When a (001)-oriented rock-salt columbium carbide surface (space group Fm-3m, No. 225) (d_slab = 11.2 Å) is calculated with DFT-PBE, the density of states N(E) averaged over approximately EF ± 0.2 eV is 0.375 states/eV per atom.

We ran DFT-PBE on BiGaO3 (space group R3c, No. 161) and found that its lattice constant a is 5.598 Å and its c is 13.98 Å.

When a film with its surfaces parallel to the (001) planes of titanium(IV) carbide (thickness ≈ 9 Å, Mo substituted for the outermost Ti) is calculated with DFT-PBE, the ⟨dNN⟩ is 2.065 Å, the thickness between the outermost atoms is 6.576 Å and the distance from a substituted site to the nearest host atom in the film is 1.977 Å.

When a (0001)-oriented α-cobalt metal surface (space group P63/mmc, No. 194) (d_slab = 15.9 Å) is calculated with DFT-PBEsol, the magnetic moment is 1.66 Bohr magnetons per atom.

We ran DFT-PBEsol on a (11-20)-oriented PbSiGe2 surface (space group P3m1, No. 156) (d_slab = 6.3 Å) and found that its Fermi-level density of states is 0.520 states/eV per atom.

When a (100)-oriented MnP-type iron(III) phosphide surface (d_slab = 7.6 Å) is calculated with DFT-PBEsol (remark: not the ground state), the work function Φ is 5.03 eV.

We ran DFT-PBE on a (001)-oriented CoCu2 surface (space group I4/mmm, No. 139) (d_slab = 16.5 Å) and found that its magnetic moment is 0.55 Bohr magnetons per atom.

When NiTi2 (space group Fm-3m, No. 225) is calculated with DFT-PBEsol (remark: doubtful), the Fermi velocity averaged over the Fermi surface is 2.037 10⁵ m/s.

When GaAl2As2P (space group Cm, No. 8) is calculated with HSE06@PBE, the calculated energy band gap is 2.12 eV.

We ran revPBE on NbWTi2O8 (space group Immm, No. 71) (remark: doubtful: it includes the strain energy of another functional's geometry) and found that its ΔH_mix relative to WTiO4 (Cmmm) and NbTiO4 (Cmmm) is -1.221 meV atom⁻¹.

We ran DFT-PBE on Ta substituting for Mo (next to 8 Mo, 5 Nb and 1 Ti) in TiNb2Mo5 (space group Cm) (under -2.4% of biaxial strain in the (001) plane (on the ordered crystal's own axes), 20% Ta) and found that its density of states N(E) averaged over approximately EF ± 0.4 eV is 0.797 states/eV per atom.

When ordered Sn0.2Ge0.1Si0.7 (space group Cm, No. 8) is calculated with DFT-PBE, the formation enthalpy is 0.09 eV/atom.

We ran MACE-MPA-0 (machine-learned potential) on a (110)-oriented TiGeSi surface (space group F222, No. 22) (d_slab = 8.5 Å) and found that its surface energy per unit area is 1.93 J/m^2.

We ran DFT-r2SCAN on a neutral O vacancy (site 1 of 2) in BaO2 (space group Pnma) (24-atom cell, O-rich) and found that its formation energy is 0.66 eV.

When a (010)-oriented titanium monosilicide surface (space group Cmmm, No. 65) (d_slab = 16.4 Å) is calculated with DFT-PBEsol, the ⟨dNN⟩ is 2.623 Å, the vertical distance between the film's topmost and bottommost nuclei is 14.41 Å and the smallest interatomic separation is 2.623 Å.

When the (101) surface of β-Cu2HgI4 (space group I-42m) (10.8 Å film) is calculated with DFT-r2SCAN, the calculated smallest direct gap is 1.244 eV. Measurements on Cu2HgI4 (I-42m) find a band gap of 1.96 eV (film, optical measurement).

When the (11-20) surface of AgTaO3 (space group R-3c) (10.9 Å film) is calculated with DFT-PBEsol, the E_vac − E_CBM is 3.80 eV.

When the (110) surface of tetragonal LaVO4 (space group I41/amd) (10.5 Å film) is calculated with DFT-HSE06, the calculated smallest direct gap is 4.414 eV.

When Re2AlB2 (space group Cmmm, No. 65) is calculated with DFT-PBEsol, the density of states N(E) averaged over approximately EF ± 0.4 eV is 0.313 states/eV per atom.

We ran PBE+D3(BJ) on a freestanding sheet of β-gallium monosulfide (3 monolayers) and found that its E_vac − E_VBM is 5.78 eV. Measurements on GaS (P63/mmc) find an ionisation energy of 6.5 eV (ultraviolet photoemission in ultrahigh vacuum).

We ran PBE+D3(BJ) on P substituting for Se (site 4 of 7) in Sn4SSe7 (space group Pm) (1 in 14) and found that its calculated occupied-unoccupied gap is 0.000 eV.

We ran PET-OMAD-S+D3(BJ) (machine-learned potential) on a freestanding sheet of BiSbBr6 and found that its formation enthalpy is -0.83 eV/atom.

We ran DFT-r2SCAN on the (110) surface of YScInN3 (space group I4mm) (9.4 Å film) and found that its ⟨dNN⟩ is 2.247 Å, its vertical distance between the film's topmost and bottommost nuclei is 7.208 Å and its smallest interatomic separation is 2.153 Å.

When the point defect Au_Mg (site 2 of 2) in high-temperature clinoenstatite (magnesium metasilicate) (substituted fraction x = 1/8) is calculated with HSE06@PBE, the calculated widest gap in the density of states around EF is 2.142 eV, the calculated occupied-unoccupied gap is 2.095 eV, the total magnetic moment per cell is 1 μB and the maximum local spin moment is 0.544 μB. Measurements on undoped MgSiO3 (enstatite, Pbca) find a band gap of 8.8 eV (300 K, normal-incidence specular reflectance).